Computed values

CrN (I4/mmm), -2.4% (001) biaxial strain by GGA-PBE => volume 8.5 Å³ per atom [expt.: unstrained CrN (Fm-3m): volume 8.92 Å³/atom (diffraction)]
ScGeSbTe4 (Cccm) by MS2 => volume 29.9 Å³ per atom
Zn2AsBr (R3m), +2.25% shear strain between [0001] and [1-100] by AM05 => energy relative to the unstrained cell 0.167 meV/atom, shear stress 0.062 GPa
VPbS2 (P63/mmc), -3% (11-20) biaxial strain by GGA-PBEsol => volume 18.6 Å³ per atom
Sc2Ge2Te5 (P-3m1) by r2SCAN+rVV10 (remark: doubtful) => mean electron mass 0.47 electron masses
HfSiO4 (P-3m1) by GGA-PBE => hole mass (harmonic mean over directions) 1.387 m_e
ordered Al1.5Ga0.5O3 (R-3) by r²SCAN (remark: doubtful: it includes the strain energy of another functional's geometry) => energy of formation -2.96 eV per atom
ordered Hf0.75Ti0.25N (Pm-3m) by GGA-PBEsol => density of states within about 0.2 eV of the Fermi level 0.373 states/eV per atom, shear modulus (Hill average) 178.6 GPa, Young's modulus (Hill average) 444.9 GPa, elastic constant C11 638.4 GPa, elastic constant C12 118.2 GPa, elastic constant C44 138.2 GPa
LaOBiS2, freestanding sheet, in-plane εxx = εyy = +1% by RPBE => electron affinity 4.34 eV
ordered Sn0.5Si0.5O2 (Cmmm) by DFT-LDA (remark: without LO-TO splitting) => top optical phonon 843 cm⁻¹
PbRe2O6 (R-3m), +2.4% strain along [0001], no Poisson relaxation by GGA-PBE (remark: doubtful) => density of states within about 0.4 eV of the Fermi level 0.412 states/eV per atom, energy relative to the unstrained cell 9.049 meV/atom
ordered MoS0.25Te1.75 (P3m1), +1.5% [1-100]/[11-20] shear strain by rev-vdW-DF2 => energy relative to the unstrained cell 0.886 meV/atom, shear stress 0.770 GPa